Simulation summary

Sn₂AuNi (#164) was studied in DFT-PBE, where its near-Fermi-level density of states (DOS, window half-width ≈ 0.2 eV) equals 0.477 states/eV per atom and its mean Fermi velocity ⟨vF⟩ equals 7.092 10⁵ m/s. Within MS2, the (0001) surface of Lu (P63/mmc) (10.9 Å film) is found to have a near-Fermi-level density of states (DOS, window half-width ≈ 0.2 eV) of 2.249 states/eV per atom. Within DFT-r2SCAN, In replacing Sn in vacancy-ordered double perovskite SnRb₂Br₆ (1 of 4 replaced) (remark: doubtful) is found to have a net spin magnetisation per cell of 0.496 μB and a largest on-site spin moment of 0.039 μB. Within DFT-PBEsol, Ga₂InSc₃N₆ (#8) is found to have an avg. distance from Ga to its 6 NNs of 2.172 angstrom. the SnTiSe₄ (110) surface (#74) (10.4-Å-thick slab) was studied in DFT-r2SCAN, where its ionization potential (IP) equals 6.0 eV. Within HSE06@PBE, the ordered Mg₀.₅Zn₀.₅O (112̄0) surface (#156) (9.9-Å-thick slab) is found to have a calculated VBM–CBM gap of 3.8 eV. In the lab, Mg0.5Zn0.5O (alloy) shows a band gap of 4.5 eV (film, metastable solid solution). Within PBE+D3(BJ), a neutral W vacancy (site 3 of 4) in ordered WSe₀.₅Te₁.₅ (#6) (24-atom host supercell) is found to have a near-Fermi-level density of states (DOS, window half-width ≈ 0.4 eV) of 0.445 states/eV per atom. Within AM05, the baddeleyite-type HfO₂ (010) surface (10.4-Å-thick slab) is found to have a calculated minimum direct band gap of 2.271 eV. Experimentally, bulk HfO2 (monoclinic, P21/c) has a smallest direct gap of 5.61 eV (powder, 300 K, diffuse reflectance). Within DFT-PBE, ordered MnGa₀.₅Al₀.₅ (#47) is found to have a formation energy per atom of -0.2 eV per atom. Within PBE+D4, the ordered Ga₀.₂Al₀.₈P (112̄0) surface (#160) (7.8-Å-thick slab) (remark: doubtful: it includes the strain energy of another functional's geometry) is found to have a surface energy γ of 1.1 J/m². the Ti₂CO₂ (100) surface (#119) (4.9-Å-thick slab) was studied in DFT-PBEsol, where its average nearest-neighbour interatomic distance equals 1.916 angstrom, its film thickness (nucleus to nucleus) equals 4.544 angstrom and its closest atom–atom distance equals 1.803 angstrom. Within DFT-PBEsol, the Mo₂Nb (100) surface (#69) (6.3-Å-thick slab) is found to have a near-Fermi-level density of states (DOS, window half-width ≈ 0.2 eV) of 1.355 states/eV per atom. Within DFT-PBEsol, the (100) surface of Co2Sb (P4/nmm) (7.4 Å film) is found to have a surface energy γ of 1.5 J/m². Within DFT-PBEsol, LaCu2 (P6/mmm) is found to have a lattice constant a of 4.287 angstrom, a c of 3.749 angstrom, a crystallographic density Dx of 7.401 g/cc, an average nearest-neighbour interatomic distance of 2.685 angstrom and a closest atom–atom distance of 2.475 angstrom. When it is measured, a = 4.345, c = 3.819 Å (diffraction). A freestanding sheet of WZrS₄ was studied in DFT-r2SCAN, where its work function Φ equals 5.5 eV. Br replacing Cl (site 2 of 2) in ordered Cs₀.₅Rb₀.₅O₃Cl (#160) (1 of 6 replaced) was studied in DFT-PBE, where its lattice constant a equals 6.292 angstrom, its c equals 18.60 angstrom, its average bond length at the dopant site (3 nearest neighbors) equals 1.703 angstrom and its relative change in volume per atom equals 0.516 %. A slab cut parallel to the (001) plane of HfC (ca. 14 Å thick, outermost hafnium exchanged for niobium) was studied in DFT (LDA), where its work function Φ equals 4.1 eV. The (11-20) surface of Sc2Al (P63/mmc) (7.3 Å film) was studied in DFT-PBE, where its work function Φ equals 3.8 eV. Within PBE+D3(BJ), 3R-GaSe is found to have a calculated VBM–CBM gap of 0.8 eV. Measurements on GaSe (R3m) find a band gap of 2.0 eV. NbWMo2S8 (P-6m2) was studied in PBE+D3(BJ), where its K0 equals 62 GPa. Within DFT-PBE, the (100) face of matlockite (PbFCl) (8.1-Å-thick slab) is found to have an electron affinity of 3.1 eV. the AlAu (010) surface (#11) (7.0-Å-thick slab) was studied in DFT-PBE, where its near-Fermi-level density of states (DOS, window half-width ≈ 0.4 eV) equals 0.335 states/eV per atom. Within DFT-HSE06, a sheet of ZrTiHf4S12 (remark: doubtful: it includes the strain energy of another functional's geometry) is found to have an alloy formation energy referenced to the corresponding ZrHf₂S₆ and TiHf₂S₆ sheets of 2.465 meV per atom. the Au₂Ba (112̄0) surface (#191) (9.6-Å-thick slab) was studied in DFT-PBE (remark: doubtful: it includes the strain energy of another functional's geometry), where its surface energy γ equals 0.6 J/m². Within DFT-r2SCAN, GaIn₂Sb₃ (#156) (remark: doubtful: it includes the strain energy of another functional's geometry) is found to have a formation energy per atom of -0.2 eV per atom. GaMoSi (#153) was studied in RPBE, where its near-Fermi-level density of states (DOS, window half-width ≈ 0.2 eV) equals 0.515 states/eV per atom. A freestanding sheet of 6H-CdI₂ (#164) (1-layer-thick film) was studied in HSE06+D3(BJ), where its calculated VBM–CBM gap equals 3.4 eV. When bulk CdI2 (phase not stated) is measured, the band gap is 3.5 eV. Within DFT-PBE, FeCo (#166) is found to have a magnetic moment per atom of 2.0 μB/atom. As measured, FeCo (ordered CsCl type, Pm-3m) has a saturation moment per atom of 2.5 μB (298 K, atomically ordered, approximate value). the NbAlO₄ (010) surface (#30) (11.5-Å-thick slab) was studied in DFT-r2SCAN, where its ionization potential (IP) equals 7.6 eV. GeSb₂Se₄ (#160) was studied in AM05 (remark: doubtful: the gap is so narrow that the bands may be inverted), where its directional harmonic mean hole mass ⟨1/mh*⟩⁻¹ equals 0.142 m₀. Ta3Se2S2 (Cm) was studied in DFT-PBE, where its formation energy per atom equals -0.8 eV per atom. Ga₂TeS₂ (#1) was studied in DFT-PBE, where its formation energy per atom equals -0.5 eV per atom.